Simulation summary

Crystal & Symmetry & System & Theory & Remark & Result & experimental value \\
\hline
InGaSeTe & P3m1 & -1.5% biaxial strain in the (0001) plane & DD-r2SCANH+SOC & - & calculated band gap 0.97 eV & - \\
GeC$_{7}$ & No. 215 & - & LAK & doubtful: it includes the strain energy of another functional's geometry & ΔH$_{mix}$ from the Fd$\bar{3}$m end members Ge and C 773.3 meV per atom & - \\
CsScC₂S₆ & R3̄ & - & HSE06 & - & calculated direct band gap 2.233 eV & - \\
InAu2Bi & Pm & at 4 GPa & PBEsol & - & lattice parameter a 3.904 Å; cell parameter along the b axis 4.120 Å; lattice parameter c 5.656 Å; mass density 13.91 g/cc; average nearest-neighbor distance 2.825 Å; smallest first-neighbour distance of gold 2.815 Å & - \\
K2SnCl6 & P-3m1 & - & LDA & doubtful: it relaxed to a cell whose proportions differ from the given one's by over 8% & electron effective mass 0.46 m_0 & - \\
ZnMg$_{3}$O$_{4}$ & No. 65 & ε$_{biax}$ = +1% in the (001) plane & evGW@r2SCAN & - & calculated direct band gap 6.900 eV & - \\
scheelite-type WPbO$_{4}$ & - & - & HSE06 & - & calculated band gap 4.59 eV & band gap 3.9 eV (scheelite) \\
MgCuO2 & Cmme & - & HSE12s & - & average volume per atom 9.3 A^3/atom & - \\
Rb2PdF5 & P4/mmm & -2.4% biaxial strain in the (100) plane & PBEsol & - & average volume per atom 18.6 A^3/atom & - \\
HgMg$_{2}$O$_{3}$ & No. 63 & - & r2SCAN & - & mass density 7.216 g/cc; average nearest-neighbor distance 2.089 Å; lattice parameter a 4.562 Å; cell parameter along the b axis 13.66 Å; lattice parameter c 4.391 Å; average Hg-site bond length (6 nearest neighbors) 2.342 Å & - \\
BaSrLa4Zn2O10 & I422 & - & r2SCAN+D3(BJ)-ATM & - & harmonic average of the effective mass of holes over crystal directions 1.064 m_0; highest zone-center phonon frequency of the computed cell 638.9 cm-1; energy relative to the composition-weighted average of BaLa$_{2}$ZnO$_{5}$ and SrLa$_{2}$ZnO$_{5}$ in their I4/mcm forms 0.712 meV per atom & - \\
D022 Pd$_{3}$V & - & ε$_{biax}$ = +1% in the (001) plane & optB88-vdW & - & D(E) averaged from about 0.2 eV below to about 0.2 eV above E$_{F}$ 0.863 states/eV per atom; average band velocity magnitude at E$_{F}$ 2.849 10⁵ m/s; spin polarisation near the Fermi level 36.42 %; largest local spin magnetic moment μ$_{spin}$ 0.634 μ_B & - \\
W$_{2}$NbC$_{2}$N & No. 38 & - & PET-OMat-S (machine-learned potential) & without LO-TO splitting & highest optical phonon frequency at Γ 662 cm-1 & - \\
Mo$_{2}$WTa & No. 65 & - & r2SCAN+D3(BJ)-ATM & - & average volume per atom 16.1 A^3/atom & - \\
FeHfS$_{2}$ & No. 162 & - & PBEsol & not the ground state & total magnetic moment per atom 0.56 μB/atom & - \\
In$_{3}$AsS$_{2}$ & No. 71 & - & PBEsol & - & average volume per atom 21.9 A^3/atom & - \\
ReO3-type HfCaF$_{6}$ & - & - & PBEsol & - & calculated band gap 7.54 eV & - \\
In$_{2}$Sc$_{4}$CN & No. 164 & - & PET-MAD-S 1.6 (machine-learned potential) & - & C$_{44}$ 58.32 GPa; Poisson's ratio (Voigt–Reuss–Hill average) 0.190; speed of sound (longitudinal, polycrystalline) 5.703 km s⁻¹; transverse acoustic velocity v$_{T}$ in polycrystalline form 3.529 km s⁻¹; Debye temperature derived from elastic moduli 444.6 K & - \\
HgTlF6 & P-1 & - & HSE06+D3(BJ) & - & average volume per atom 16.0 A^3/atom & - \\
Au$_{3}$Ca$_{2}$Si & No. 25 & fixed Sr$_{2}$Au$_{3}$Si cell & vdW-DF-cx & - & D(E) averaged from about 0.2 eV below to about 0.2 eV above E$_{F}$ 0.484 states/eV per atom & - \\
BeZnSe2 & Pna21 & at 1.5 GPa & B1WC & - & calculated direct band gap 3.654 eV & - \\
Sm$_{2}$SbO$_{2}$ & No. 139 & - & PBEsol & - & formation energy per atom -2.46 eV per atom & - \\
BaSrAu2Sn & C2 & - & BEEF-vdW & - & average volume per atom 30.7 A^3/atom & - \\
ZnPt$_{3}$V$_{2}$ & No. 123 & - & r2SCAN & - & D(E) averaged from about 0.2 eV below to about 0.2 eV above E$_{F}$ 0.558 states/eV per atom; ħω_p (directional average) 5.075 eV; ħω_p,ab 5.254 eV; intraband plasma frequency ω$_{p}$ (E ∥ c) 4.694 eV; orientation-averaged ρλ product 10.08 10⁻¹⁶ Ω m²; (ρλ)_ab 9.074 10⁻¹⁶ Ω m² & - \\
RhGe2 & Fm-3m & - & WC & - & average volume per atom 17.0 A^3/atom & - \\
AlIn$_{2}$SbAs$_{2}$ & No. 8 & - & vdW-DF3-opt2 & - & average volume per atom 28.8 A^3/atom & - \\
AlHg$_{2}$AgS$_{4}$ & No. 121 & - & PET-MAD-S 1.6 (machine-learned potential) & - & formation energy per atom -0.58 eV per atom & - \\
wurtzite-stannite Cu$_{2}$MgSiSe$_{4}$ & - & [010]–[100] shear strain: +4.5% & PBEsol & without LO-TO splitting & highest optical phonon frequency at Γ 409 cm-1 & - \\
GaZn$_{2}$La$_{3}$ & No. 123 & - & r2SCAN & - & lattice parameter a 3.737 Å; lattice parameter c 11.43 Å; mass density 6.417 g/cc; average nearest-neighbor distance 3.243 Å; smallest first-neighbour distance of lanthanum 3.229 Å; longest center-to-vertex distance in the La coordination polyhedron 3.289 Å & - \\
orthorhombic TiCaO$_{3}$ & No. 62 & - & BEEF-vdW & - & average volume per atom 11.6 A^3/atom & volume 11.18 Å³/atom (diffraction) \\
RbCl$_{2}$ & No. 139 & fixed CsCl$_{2}$ cell & r2SCAN & - & calculated band gap 3.00 eV & - \\
Sn$_{2}$CdSe$_{2}$Te & No. 156 & - & PBEsol & without LO-TO splitting & highest optical phonon frequency at Γ 148 cm-1 & - \\